First-principles data

HSE12 run on Ag2Cu3Al2 [C2/m] finished: calculated Eg = 0.00 eV
DFT (LDA) run on NbRu5Si4 [P4/mmm] finished: calculated Eg = 0.00 eV
hybrid DFT (HSE06) run on SrCa3Ge4 [Cm], -2% uniaxial strain along [100] finished: calculated Eg = 0.00 eV
HISS run on Hg3SSe2 [Cmc21] finished: calculated Eg = 0.46 eV
DFT (LDA) run on β-Al2TiO5 [Cmcm], +2.4% uniaxial strain along [010], other dimensions held finished: calculated Eg = 2.93 eV
DFT-PBEsol run on Sr2SSe [P4/mmm], -1.5% biaxial strain in the (110) plane finished: calculated Eg = 2.06 eV
hybrid DFT (HSE06) run on Y4Te3Se2S2 [C2] finished: calculated Eg = 2.21 eV
TM run on ordered Cd0.5Zn0.5Te [P3m1] (remark: doubtful: the cell isn't fully relaxed) finished: calculated Eg = 1.03 eV
hybrid DFT (HSE06) run on BaTlS6I [P-6m2] finished: calculated Eg = 0.00 eV
DD-r²SCANH run on GaAl2BN4 [Pm] finished: calculated Eg = 4.79 eV
SCAN0 run on ordered Ga0.75Al0.25N [Cm] finished: calculated Eg = 2.57 eV [experiment: Ga0.75Al0.25N (alloy, P63mc): band gap = 3.95 eV (film, 106 nm, 300 K, spectroscopic ellipsometry)]
evGW0@r²SCAN run on Ga2BP3 [P3m1], uniaxially strained by +2.4% along [0001] (remark: doubtful: the k-points may have missed a band edge, or a crossing of bands) finished: calculated Eg = 1.67 eV
hybrid DFT (HSE06) run on ordered Ba0.5Sr0.5LaF5 [C2] finished: calculated Eg = 9.14 eV
TASK run on BaSnS3 [R-3c] finished: calculated Eg = 0.58 eV
PBEsol+DMFT run on α-molybdenum ditelluride finished: calculated Eg = 0.77 eV [experiment: band gap = 1.0 eV (2H, bulk, indirect)]
DD-RSH-CAM run on SrZnO2 [Cmcm] finished: calculated Eg = 5.09 eV [experiment: SrZnO2 (Pnma): band gap = 3.95 eV (nanostructure, optical absorption edge)]
hybrid DFT (HSE06) run on TaIrAu [Imm2] finished: calculated Eg = 0.00 eV
HSE12s+SOC run on InSbTe4 [C2/m] finished: calculated Eg = 0.00 eV
hybrid DFT (HSE06) run on WPt [Amm2] finished: calculated Eg = 0.00 eV
DFT (r2SCAN) run on ordered ZnS0.2Se0.6Te0.2 [R3m] finished: calculated Eg = 0.87 eV
SCAN0 run on Ba2CuNiO4 [C2/m] finished: calculated Eg = 4.12 eV
HSEsol run on FePt2 [C2/m] finished: calculated Eg = 0.00 eV
DFT (r2SCAN) run on sulfur [Cmcm], under 8 GPa finished: calculated Eg = 0.68 eV [experiment: S (native sulfur, Fddd) at ambient pressure: band gap = 2.6 eV (approximate)]
hybrid DFT (HSE06) run on LuCuOTe [P4/nmm] finished: calculated Eg = 2.07 eV
hybrid DFT (HSE06) run on Ca2Rh3As [R-3m], -0.5% isotropic strain within the (0001) plane finished: calculated Eg = 0.00 eV
hybrid DFT (HSE06) run on PbSi4C5 [Imm2] finished: calculated Eg = 1.55 eV
WC run on CaBePH [P3m1] finished: calculated Eg = 1.03 eV
revTPSS run on Zr2AlSi2 [C2/c] finished: calculated Eg = 0.00 eV
HISS+SOC run on BeCuAgGeS4 [I-4], at the lattice parameters of BeCuAgGeSe4 finished: calculated Eg = 1.69 eV
DFT-PBEsol run on ordered In0.75Ga0.25As [I-42m], at the lattice parameters of In3GaSb4 finished: calculated Eg = 0.00 eV [experiment: unstrained In0.75Ga0.25As (alloy, F-43m): band gap = 0.57 eV (12 K, band-to-band photoluminescence peak)]
TPSSh run on Tl2ZrF6 [P-3m1] finished: calculated Eg = 5.74 eV
OFR2 run on ZrSn2S4Se2 [P3m1] finished: calculated Eg = 0.73 eV